Within BEEF-vdW, Ta2Nb3CN4 [P-6m2] is found to have an average volume per atom of 11 A^3/atom.

Within HSE06, Al$_{4}$GaInP$_{6}$ [No. 156] is found to have a computed band gap E$_{g}$ of 1.8 eV.

Within HLE17, CdO$_{4}$Y$_{2}$ [No. 63] (remark: doubtful) is found to have a directional harmonic mean hole mass ⟨1/m$_{h}$*⟩⁻¹ of 1.199 m_e.

Within PET-OMat-S (machine-learned potential), Ru2GeAl [P4/mmm] is found to have a Hill-averaged shear modulus G$_{H}$ of 79.02 GPa, a VRH Young's modulus of 209.7 GPa, a C11 of 349.6 GPa, a C12 of 132.0 GPa, a C13 of 128.3 GPa and a C33 of 342.5 GPa.

Co$_{5}$Nb [No. 65] was studied in PBEsol, where its min. optical phonon freq. at Γ (imag. as negative) equals 150.3 1/cm.

Measurements on InP (zinc blende, F-43m) find a highest zone-centre phonon of 305 cm⁻¹ (single crystal, 300 K, Raman scattering). Within SG4, rocksalt indium monophosphide [No. 225] (remark: without LO-TO splitting) is found to have a maximum zone-center phonon frequency (no LO-TO splitting) of 181 1/cm.

Within PBEsol, GeSSe [I212121] is found to have a Hill-averaged shear modulus G$_{H}$ of 12.64 GPa, a VRH Young's modulus of 31.28 GPa, a Hill-averaged Poisson ratio of 0.237, a longitudinal wave velocity of the polycrystalline aggregate of 3.013 km/s and a transverse sound velocity v$_{t}$ of the polycrystalline aggregate of 1.768 km/s.

MoS$_{2}$Se$_{6}$W$_{3}$ [No. 156] (+1.5% (0001) biaxial strain, out-of-plane dimension fixed) was studied in LDA, where its computed smallest valence-to-conduction band gap at the same k-point equals 0.556 eV.

Within r2SCAN, Br$_{6}$InNa$_{2}$Sb [No. 146] is found to have an average high-frequency dielectric constant of 4.279 and a direction-averaged n(0) of 2.069.

CdSiP2 [I-42d] (+1.2% uniaxial strain along [110]) was studied in r2SCAN (remark: without LO-TO splitting), where its maximum zone-center phonon frequency (no LO-TO splitting) equals 476 1/cm.

AlGa$_{2}$PSb$_{2}$ [No. 44] (at the lattice parameters of Ga$_{2}$AlPAs$_{2}$) was studied in HSE06, where its computed band gap E$_{g}$ equals 0.9 eV.

CsBrF2 [Pnnm] (+1% biaxial strain in the (010) plane) was studied in SevenNet-0 (machine-learned potential) (remark: doubtful: it relaxed to a cell whose proportions differ from the given one's by over 8%), where its average volume per atom equals 30 A^3/atom.

Within PBEsol, Sr3NF3 [P21/m] is found to have an E$_{f}$ of -2.8 eV per atom.

ScInAlN3 [P3m1] was studied in PBEsol, where its C13 equals 99.90 GPa, its C33 equals 439.2 GPa, its C44 equals 112.4 GPa, its Hill-averaged Poisson ratio equals 0.251, its longitudinal wave velocity of the polycrystalline aggregate equals 8.045 km/s and its transverse sound velocity v$_{t}$ of the polycrystalline aggregate equals 4.639 km/s.

Experimentally, SnO2 (P42/mnm) has a volume of 11.91 Å³/atom (diffraction). SnO2 [Cc] was studied in MACE-MPA-0+D3(BJ) (machine-learned potential), where its average volume per atom equals 22 A^3/atom.

Within PBEsol, LiSrSb [P-6m2] is found to have a bulk modulus B of 34 GPa.

AuBa$_{2}$CoN [No. 123] was studied in HSE06 (remark: without LO-TO splitting), where its maximum zone-center phonon frequency (no LO-TO splitting) equals 756 1/cm.

Within PBEsol, AlTa$_{3}$Zr$_{2}$ [No. 65] is found to have a transverse sound velocity v$_{t}$ of the polycrystalline aggregate of 1.758 km/s and a Debye characteristic temperature from elastic data of 223.2 K.

zincblende gallium mononitride [No. 216] (biaxial ε$_{∥}$ = -2%, (110) plane) was studied in r2SCAN+D3(BJ), where its strain-induced change in total energy equals 12.28 meV per atom and its mean in-plane normal stress in the tension-positive convention equals -8.702 GPa.

AsCa$_{4}$P$_{11}$ [No. 1] (biaxial ε$_{∥}$ = +1%, (100) plane) was studied in r2SCAN, where its min. optical phonon freq. at Γ (imag. as negative) equals 57.59 1/cm, its average high-frequency dielectric constant equals 9.174 and its direction-averaged n(0) equals 3.029.

IrMo$_{2}$ [No. 187] was studied in r2SCAN (remark: without LO-TO splitting), where its maximum zone-center phonon frequency (no LO-TO splitting) equals 263 1/cm.

Ca$_{2}$La$_{2}$Ru [No. 123] was studied in PET-OMat-S (machine-learned potential), where its bulk modulus B equals 35 GPa.

MgCdSn2P2As2 [P1] (+3% uniaxial strain along [100]) was studied in HSEsol, where its computed smallest valence-to-conduction band gap at the same k-point equals 1.155 eV, its strain-induced change in total energy equals 3.867 meV per atom and its axial stress under uniaxial loading (tensile positive) equals 1.655 GPa.

Within r2SCAN, Sr2TaNO3 [Cmcm] (-2.4% biaxial strain in the (010) plane) is found to have a computed band gap E$_{g}$ of 1.3 eV.